rhombohedral V2W2O11 (No. 166), on the lattice of Ta2W2O11 by HSE06+D3 => calculated bandgap energy 1.7 eV
Ga5Al3Sb8 (Amm2) by GGA-PBEsol => calculated bandgap energy 0.5 eV
triclinic Li2ReBr5Cl (No. 1) by HSE (remark: not the ground state) => calculated bandgap energy 2.5 eV
orthorhombic potassium calcium bromide (KCaBr3) (No. 63), -1.5% biaxial strain in the (001) plane by EV93 => calculated bandgap energy 5.1 eV
monoclinic Na2Li2SnO4 (No. 12), +3% uniaxial strain along [100], other dimensions held by CAM-B3LYP => calculated bandgap energy 6.7 eV
tetragonal NbPt (No. 123) by TM => calculated bandgap energy 0.0 eV; vs observed: NbPt (phase not stated): band gap = 0 eV (a metal, no gap)
tetragonal Ti3AuZn2 (No. 99) by HSE03 => calculated bandgap energy 0.0 eV
trigonal GaAl2AsBi2 (No. 156) by GGA-PBEsol => calculated bandgap energy 0.0 eV
Zn5SSe4 (R3m), +2.4% biaxial strain in the (11-20) plane by optB86b-vdW => calculated bandgap energy 1.0 eV; vs observed: ZnS0.2Se0.8 (P63mc): band gap = 2.84 eV (nanostructure, UV-vis absorption edge)
orthorhombic copper germanium telluride (Cu2GeTe3) (No. 44), -2% biaxial strain in the (010) plane by HSE => calculated bandgap energy 0.0 eV
Si4C3Ge (P-43m) by MS-PBEl => calculated bandgap energy 0.0 eV
rhombohedral ordered Cd0.75Hg0.25S0.5Se0.5 (No. 160) by r2SCAN+rVV10+SOC => calculated bandgap energy 0.5 eV